NaBaAgSnSe4 (space group I-4); r²SCAN; volume per atom 29.2 Å³ per atom
Rb2AuF (space group R-3m); r2SCAN-L; volume per atom 30.4 Å³ per atom
GeSiC2 (space group P-6m2), +1% uniaxial strain along [1-100]; PET-OMAD-S+D3(BJ) (machine-learned potential); volume per atom 14.2 Å³ per atom
ZrNi2In (space group P63/mmc); r²SCAN; volume per atom 15.9 Å³ per atom
Rb2AsBr5 (space group I4mm); GGA-PBEsol; volume per atom 35.6 Å³ per atom
NbZrCN (space group R3m); GGA-PBEsol; volume per atom 11.5 Å³ per atom
cesium orthovanadate (space group Imm2); LDA; volume per atom 21.7 Å³ per atom
ε1-copper germanide (space group Pmmn), biaxial ε_∥ = +1.5%, (001) plane; GGA-PBEsol; volume per atom 12.4 Å³ per atom
GaAlTe3 (space group R32); LDA; volume per atom 26.1 Å³ per atom
HfZrTa4 (space group F-43m); HSE06; volume per atom 20.1 Å³ per atom
calcium magnesium silicide (space group Pnma); GGA-PBEsol; volume per atom 22.3 Å³ per atom [experiment: volume = 22.93 Å³/atom (296 K, diffraction)]
PdAl2 (space group Fm-3m), biaxial ε_∥ = +2.4%, (001) plane; MEAM (force field); volume per atom 16.0 Å³ per atom
Mg2Ge4TeS2Se3 (space group Cm); PET-OMAD-S (machine-learned potential); volume per atom 21.3 Å³ per atom
AuIn (space group Pm-3m); HSE06; volume per atom 20.8 Å³ per atom
Rb3WO3F3 (space group R3); CHGNet 0.3.0 (machine-learned potential); volume per atom 20.1 Å³ per atom
rock salt indium phosphide (space group Fm-3m); HSE06; volume per atom 20.6 Å³ per atom [experiment: InP (F-43m): volume = 25.27 Å³/atom (diffraction)]
SnGe2C (space group R3m); r2SCAN+SOC; volume per atom 19.3 Å³ per atom
Zr2InAs (space group R3m); HSEsol; volume per atom 21.7 Å³ per atom
MoOCl4 (space group I4); LDA; volume per atom 20.2 Å³ per atom
CaMgLa2 (space group Pmm2); LDA; volume per atom 30.6 Å³ per atom
CaPdF6 (space group Fm-3m); HSE12s; volume per atom 17.6 Å³ per atom [experiment: CaPdF6 (R-3): volume = 14.18 Å³/atom (diffraction)]
TaAu3 (space group P-6m2); r²SCAN; volume per atom 17.6 Å³ per atom
LiNbO3-type zinc metatitanate (space group R3c), -4.5% uniaxial strain parallel to [0001]; r²SCAN; volume per atom 10.0 Å³ per atom
NbCoGa2 (space group P4/mmm), -2% uniaxial strain parallel to [100]; MACE-MPA-0 (machine-learned potential); volume per atom 14.2 Å³ per atom